Computed values

| compound | symmetry | system | functional | result | experiment |
|---|---|---|---|---|---|
| CdZn2S3 | I-4m2 | -2% biaxial strain in the (001) plane | PBE | cell length a 3.870 Å; lattice parameter c 17.37 Å; mass per unit volume 4.334 g/cc; avg. NN distance r_NN 2.388 Å; shortest Zn nearest-neighbour distance 2.357 Å; distance from zinc to the furthest atom in its first coordination sphere 2.363 Å | - |
| yttrium niobium oxide YNbO4 | P2/c, No. 13 | biaxial ε_∥ = +1.5%, (010) plane | PBE | cell length a 5.212 Å; unit cell dimension b 5.407 Å; lattice parameter c 5.422 Å; mass per unit volume 5.372 g/cc; avg. NN distance r_NN 1.990 Å; shortest O nearest-neighbour distance 1.871 Å | unstrained YNbO4 (C2/c): density = 5.52 g/cm³ |
| Ba2ZrTiO6 | P4/mmm | -3% biaxial strain in the (001) plane | PBE | cell length a 4.028 Å; lattice parameter c 8.403 Å; mass per unit volume 6.208 g/cc; avg. NN distance r_NN 2.178 Å; shortest O nearest-neighbour distance 2.003 Å; distance from oxygen to the furthest atom in its first coordination sphere 2.199 Å | - |
| lead niobium zirconium oxide Pb2NbZrO6 | Fm-3m, No. 225 | - | PBE | cell length a 8.273 Å; mass per unit volume 8.148 g/cc; avg. NN distance r_NN 2.213 Å; shortest Nb nearest-neighbour distance 2.024 Å; distance from niobium to the furthest atom in its first coordination sphere 2.024 Å | - |
| GeBiInTe4 | - | sheet | PBE | cell length a 4.334 Å; avg. NN distance r_NN 2.995 Å; thickness excluding van der Waals radii 10.74 Å; shortest Ge nearest-neighbour distance 3.010 Å; distance from germanium to the furthest atom in its first coordination sphere 3.011 Å | - |
| ordered Hf0.25Ti0.75Si2 | Pmm2, No. 25 | - | PBEsol | cell length a 3.551 Å; unit cell dimension b 3.577 Å; lattice parameter c 13.63 Å; mass per unit volume 5.244 g/cc; avg. NN distance r_NN 2.504 Å | - |
| zinc indium gallium oxide Zn2InGaO5 | P63/mmc, No. 194 | - | PBEsol | cell length a 3.306 Å; lattice parameter c 22.41 Å; mass per unit volume 6.190 g/cc; avg. NN distance r_NN 1.976 Å | a = 3.292, c = 22.52 Å ((1,2)-type) |
| MoSTe | P3m1, No. 156 | biaxial ε_∥ = +2.4%, (0001) plane | PBE+D3(BJ) | cell length a 3.400 Å; lattice parameter c 25.46 Å; mass per unit volume 6.663 g/cc; avg. NN distance r_NN 2.555 Å; shortest Mo nearest-neighbour distance 2.432 Å; distance from molybdenum to the furthest atom in its first coordination sphere 2.724 Å | - |
| alpha-Ti | - | +1% [1-100] uniaxial strain | PBE | cell length a 2.958 Å; lattice parameter c 4.640 Å; mass per unit volume 4.555 g/cc; avg. NN distance r_NN 2.870 Å; shortest Ti nearest-neighbour distance 2.870 Å; distance from titanium to the furthest atom in its first coordination sphere 2.958 Å | unstrained Ti (P63/mmc): density = 4.5 g/cm³ (wire); unstrained Ti (α, hcp, P63/mmc): a = 2.95, c = 4.683 Å (commercially pure) |
| strontium aluminum tantalum oxide Sr2AlTaO6 | P4/mmm, No. 123 | - | r2SCAN | cell length a 3.932 Å; lattice parameter c 7.813 Å; mass per unit volume 6.588 g/cc; avg. NN distance r_NN 2.084 Å; shortest Ta nearest-neighbour distance 1.962 Å; distance from tantalum to the furthest atom in its first coordination sphere 1.966 Å | - |
| MgZn3O4 | Pm | Pm order with 42% unlike pairs | LDA | cell length a 5.542 Å; unit cell dimension b 3.218 Å; lattice parameter c 10.27 Å; mass per unit volume 5.157 g/cc; avg. NN distance r_NN 1.948 Å | - |
| lanthanum bismuth iron oxide LaBiFe2O6 | R3, No. 146 | biaxial ε_∥ = -0.8%, (0001) plane | r2SCAN | cell length a 5.560 Å; lattice parameter c 13.79 Å; mass per unit volume 7.497 g/cc; avg. NN distance r_NN 2.042 Å; shortest Bi nearest-neighbour distance 2.333 Å; distance from bismuth to the furthest atom in its first coordination sphere 2.413 Å | - |
| zirconium cobalt germanide ZrCo6Ge6 | P6/mmm, No. 191 | biaxial ε_∥ = -1.5%, (0001) plane | PBE | cell length a 4.992 Å; lattice parameter c 7.842 Å; mass per unit volume 8.640 g/cc; avg. NN distance r_NN 2.462 Å; shortest Ge nearest-neighbour distance 2.431 Å; distance from germanium to the furthest atom in its first coordination sphere 2.666 Å | unstrained ZrCo6Ge6 (P6/mmm): a = 5.061, c = 7.808 Å (single crystal, X-ray diffraction), density = 8.45 g/cm³ |
| mercury manganese telluride HgMn3Te4 | P-3m1, No. 164 | ISPIN = 1 | PBE | cell length a 4.039 Å; lattice parameter c 13.06 Å; mass per unit volume 7.883 g/cc; avg. NN distance r_NN 2.660 Å | - |
| β-Y2Si2O7 | C2/m | +0.8% uniaxial strain along [001] | PBE | cell length a 6.902 Å; unit cell dimension b 9.034 Å; lattice parameter c 4.820 Å; mass per unit volume 3.909 g/cc; avg. NN distance r_NN 1.757 Å; shortest O nearest-neighbour distance 1.641 Å | Y2Si2O7 (C2/m): a = 6.873, b = 8.97, c = 4.718 Å (298 K, on the paper's own axes); unstrained Y2Si2O7 (β, C2/m): density = 4.02 g/cm³ (theoretical (X-ray) density) |
| vanadium tungsten oxide VWO5 | I4mm, No. 107 | - | r2SCAN | cell length a 5.095 Å; lattice parameter c 8.926 Å; mass per unit volume 4.512 g/cc; avg. NN distance r_NN 1.817 Å; shortest W nearest-neighbour distance 1.817 Å; distance from tungsten to the furthest atom in its first coordination sphere 1.873 Å | - |